DFT results

| compound | symmetry | system | measured | functional | remark | result |
|---|---|---|---|---|---|---|
| Fe2PtNi | Pmmm | - | - | r²SCAN | - | computed electronic band gap 0.00 eV |
| CaF2-type nickel disilicide | - | - | a = 5.406 Å (cubic), density = 4.83 g/cm³ (cubic, 298 K) | GGA-PBEsol | - | cell parameter a 5.391 angstrom; ρ_calc 4.870 g cm⁻³; avg. NN distance rNN 2.334 angstrom; shortest bond length from Ni to its first coordination sphere 2.334 angstrom; maximum distance from Ni to its first-shell neighbors 2.334 angstrom |
| WZrS4 | P-6m2 | +3% biaxial strain in the (0001) plane, other dimensions held | - | GFN1-xTB (tight binding) | doubtful: it relaxed to a cell whose proportions differ from the given one's by over 8% | near-Fermi-level density of states (DOS, window half-width ≈ 0.2 eV) 0.203 states/eV per atom; E(ε) − E(0) 20.47 meV/atom; ⟨σ∥⟩ (tension positive) 5.429 GPa |
| monoclinic scandium aluminate (ScAlO₃) | C2/m | (001) biaxial strain, ε = -1.6% | - | GGA-PBEsol | - | maximum distance from Sc to its first-shell neighbors 2.155 angstrom; lattice strain perpendicular to the (001) planes 1.032 % |
| cubic MoNi₂Al | Fm3̄m | - | - | r²SCAN | without LO-TO splitting | highest Γ-point phonon frequency 312 cm⁻¹ |
| tetragonal Ba122 | I4/mmm | - | - | GGA-PBE | doubtful | density of states at the Fermi energy 0.614 states/eV per atom |
| trigonal YInAlN₃ | P3m1 | (0001) biaxial strain, ε = -2% | - | WC | - | computed smallest valence-to-conduction band gap at the same k-point 1.638 eV |
| InGaAl2Sb4 | P-4m2 | - | - | PET-OMat-S (machine-learned potential) | - | bulk modulus K 43 GPa |
| tetragonal ordered Mg₀.₅Cd₀.₂₅Zn₀.₂₅O | P4/mmm | (100) biaxial strain, ε = -1% | - | PW91 | - | lowest zone-centre optic mode frequency (negative when imaginary) 108.6 cm⁻¹ |
| PbSnCl₄ | - | two-dimensional crystal, uniaxially strained by +1% along a shortest lattice vector | - | GGA-PBEsol | - | ionization potential 6.64 eV |
| In2Si2O7 | C2/m | - | highest zone-centre phonon = 1175 cm⁻¹ (infrared spectroscopy) | r²SCAN | without LO-TO splitting | highest Γ-point phonon frequency 1154 cm⁻¹ |
| cubic MnGa₄ | Im3̄m | - | - | PET-OMat-S (machine-learned potential) | - | formation energy -0.18 eV per atom |
| NaLiH2 | P4/mmm | -1% biaxial strain in the (001) plane | - | GGA-PBE | - | average volume per atom 11.3 A^3/atom |
| tetragonal TiRhCoAl | P4mm | - | - | GGA-PBE | - | cell parameter a 3.035 angstrom; unit-cell edge length c 5.812 angstrom; ρ_calc 7.341 g cm⁻³; avg. NN distance rNN 2.561 angstrom |
| TaNbC2 | P-6m2 | - | - | GGA-PBE | - | formation energy -0.22 eV per atom |
| rhombohedral ordered AlP₀.₅As₀.₅ | R3m | under 4 GPa | - | LDA | - | electron band mass 0.30 mₑ |